Formula & Symmetry & System & Theory & Result & experiment \\
\hline
CuSi2P3 & Imm2 & at 9 GPa & r2SCAN meta-GGA & lattice constant a 3.597 Å; lattice constant b 10.77 Å; lattice constant c 5.128 Å; density 3.554 g/cm³; mean distance to the nearest neighbour 2.184 Å; shortest distance from Cu to its first shell of neighbours 2.199 Å & - \\
Ba$_3$In$_2$O$_6$ & I4/mmm & (110) biaxial strain, ε = +1% & r2SCAN meta-GGA & lattice constant a 4.211 Å; lattice constant c 21.87 Å; density 6.316 g/cm³; mean distance to the nearest neighbour 2.265 Å; shortest distance from In to its first shell of neighbours 2.087 Å; longest distance from In to its first shell of neighbours 2.144 Å & unstrained Ba3In2O6 (I4/mmm): a = 4.187, c = 21.704 Å (diffraction) \\
ordered Mg$_{0.8}$Cd$_{0.2}$S & I$\bar{4}$m2 & - & r2SCAN meta-GGA & lattice constant a 4.034 Å; lattice constant c 28.42 Å; density 2.656 g/cm³; mean distance to the nearest neighbour 2.457 Å & - \\
D1a WNi$_4$ & - & - & r2SCAN meta-GGA & lattice constant a 5.683 Å; lattice constant c 3.515 Å; density 12.24 g/cm³; mean distance to the nearest neighbour 2.509 Å & a = 5.73, c = 3.55 Å (body-centred tetragonal) \\
aluminium arsenate & I$\bar{4}$ & - & HSE06 hybrid DFT & lattice constant a 5.152 Å; lattice constant c 7.601 Å; density 2.731 g/cm³; mean distance to the nearest neighbour 1.687 Å & AlAsO4 (trigonal, P3121): density 3.359 g/cm³ \\
BaAgSn & P6$_3$/mmc & - & DFT (PBEsol) & lattice constant a 4.734 Å; lattice constant c 9.686 Å; density 6.428 g/cm³; mean distance to the nearest neighbour 3.040 Å & - \\
CsScS$_2$ & P6$_3$/mmc & under 1.5 GPa pressure & r2SCAN meta-GGA & lattice constant a 3.840 Å; lattice constant c 15.77 Å; density 3.991 g/cm³; mean distance to the nearest neighbour 2.806 Å; shortest distance from S to its first shell of neighbours 2.613 Å; longest distance from S to its first shell of neighbours 2.613 Å & - \\
CaMgAl & P4/nmm & under 2 GPa pressure & r2SCAN meta-GGA & lattice constant a 4.317 Å; lattice constant c 8.055 Å; density 2.022 g/cm³; mean distance to the nearest neighbour 2.993 Å; mean distance from the Al site to its 9 nearest neighbours 3.068 Å & - \\